Computed values

r²SCAN predicts that Sc2 Th1 (Cmcm, #63) has a bulk modulus of 54 GPa. r²SCAN gives Nb9Mn2Ge8 (Pnma) an energy of formation of -0.43 eV per atom. r²SCAN predicts that Pd1 Sc6 Te2 (P-62m, #189) has an energy of formation of -0.83 eV per atom. r²SCAN predicts that body-centered cubic V has a density of 6.38 g/cm³, an energy above competing phases of 0 meV/atom, a cohesive energy of 4.67 eV/atom and a states at Fermi level of 1.67 per eV per atom. When it is measured, the density is 6.1 g/cm³ (293 K) and the cohesive energy is 515 kJ/mol, or 5.34 eV per atom. r²SCAN+U gives Mn1 Na2 O8 S2 (C2/c, #15) a largest atomic moment of 4.28 μB, a magnetisation of 0.00 T and a lead of parallel spins over the best other order of -3 meV per magnetic atom. TASK gives Rb2GeF6 (P-3m1) a calculated excess of the least direct gap over the band gap in TASK of 0.00 eV. HSE gives Hf1 Nd1 O6 Sb1 (P312, #149) an energy of formation of -2.77 eV per atom. HSE predicts that In18 Mo2 O36 V1 (P1, #1) has a calculated band gap of 2.12 eV. r²SCAN predicts that Sr1 Zn2 (Imma, #74) has a net moment of 0.00 μB per atom. HSE predicts that Ba16 Cu32 O31 S1 (Imm2, #44) has a volume of 17.0 Å³ per atom. r²SCAN+rVV10 gives the Br5 Cs3 Zn1 (111) surface (I4/mcm, #140) a surface energy of 0.25 J/m². r²SCAN gives Ni3 Si1 Y3 (C2/m, #12) a net moment of 0.00 μB per atom. r²SCAN gives an isolated Cr solute atom in Hf2 N3 Y1 (P-3m1, #164) a heat of solution of Cr of 1.19 eV, a heat of solution of Cr at saturation of 1.19 eV and a change of volume by one atom of Cr of -4.2 Å³. r²SCAN+rVV10 gives Ag1 Ga1 Mg2 Te4 (I-42m, #121) a bulk modulus of 43 GPa. r²SCAN+rVV10 gives chalcopyrite-type LiPN2 a volume of 9.2 Å³ per atom. Measurements on it find a volume of 9.31 Å³/atom (diffraction). r²SCAN+rVV10 predicts that La1 Rb1 Se4 (P4/nbm, #125) has a calculated band gap of 1.12 eV. r²SCAN+rVV10 gives SnP2O6 (Pbca) an energy of formation of -2.15 eV per atom. r²SCAN gives epsilon-Ag2V4O11 (C2/m) a net moment of 0.00 μB per atom. HSE gives Hf1 K2 O3 (P6_3/mcm, #193) a calculated least direct gap of 5.77 eV. HSE gives As1 N1 Sr2 Zn1 (P2_1/m, #11) a calculated least direct gap of 1.61 eV and a calculated band gap with spin-orbit coupling of 1.50 eV. r²SCAN gives F6 Ni1 Zn1 (R-3, #148) a volume of 11.1 Å³ per atom. optB86b-vdW gives Na2MgPb (P63/mmc) an energy of formation of -0.17 eV per atom. r²SCAN predicts that spinel Y2CdS4 (Fd-3m, #227) has a bulk modulus of 68 GPa. r²SCAN gives O1 Sc1 Zr3 (Pm-3m, #221) a volume of 18.8 Å³ per atom. r²SCAN gives O6 V1 Y3 (Cmc2_1, #36) a shear modulus of 63 GPa and a Young's modulus of 165 GPa. r²SCAN predicts that Mo2 O6 Sc1 (P4_2/mnm, #136) (spin polarization neglected) has a bulk modulus of 238 GPa. r²SCAN gives B1 PbS a volume of 26.7 Å³ per atom. In the lab, it shows a volume of 25.91 Å³/atom (150 K, diffraction). r²SCAN predicts that the Al1 Pd6 (0001) surface (R-3m, #166) has a surface energy of 1.56 J/m². HSE gives HfGe2O6 (Pbcn) an energy of formation of -2.32 eV per atom. r²SCAN predicts that the (001) surface of BaAg2HgF6 (Cmmm) has a surface energy of 0.29 J/m². r²SCAN gives In1 Mg1 Pd6 (I4mm, #107) a density of 10.35 g/cm³, an energy above competing phases of 6 meV/atom, a cohesive energy of 4.07 eV/atom and a states at Fermi level of 0.76 per eV per atom. GGA-PBEsol gives NiAs-type NiBi an energy of formation of -0.05 eV per atom. When it is measured, the formation enthalpy is -1.85 kcal/mol (298 K).